DFT results

crystal & space group & theory & remark & magnetic moment [μB/atom] & lab value \\
\hline
19H-CSi & P3m1 & r²SCAN & - & 0.00 & - \\
YPd4Al8 & I4/mmm & r²SCAN & - & 0.00 & - \\
F$_{5}$InSr & C2/c & r²SCAN & - & 0.00 & - \\
Ba2VSi2O8 & P4bm & r²SCAN & the magnetic order is undecided & 0.00 & - \\
SiTaTi & Fddd & r²SCAN & - & 0.00 & - \\
MgZn2O3 & Imm2 & r2SCAN+rVV10 & - & 0.00 & - \\
CoSc$_{2}$ & I4/mcm & GGA-PBEsol & - & 0.00 & - \\
CaF$_{6}$Sn & R$\bar{3}$ & r2SCAN+rVV10 & - & 0.00 & - \\
Cu2NiSiO5 & C2/m & r2SCANh & - & 0.00 & - \\
Li$_{7}$Nb$_{12}$O$_{24}$ & P$\bar{1}$ & r²SCAN & the magnetic order is undecided & 0.05 & - \\
Ba$_{8}$O$_{17}$Sb$_{4}$ & Cm & r²SCAN & - & 0.00 & - \\
Fe2P & P-62m & r²SCAN & - & 1.05 & saturation moment per atom 0.9567 μB (hexagonal Fe2P type, magnetisation) \\
Ag2ZnMnO4 & P2/c & r2SCAN+U & - & 0.00 & - \\
Al$_{2}$Fe$_{3}$Si & P$\bar{3}$m1 & r²SCAN & the magnetic order is undecided & 0.00 & - \\
Ge$_{2}$Se$_{3}$ & R$\bar{3}$m & optB86b-vdW & - & 0.00 & - \\
TaMn3 & P3m1 & r²SCAN & - & 0.00 & - \\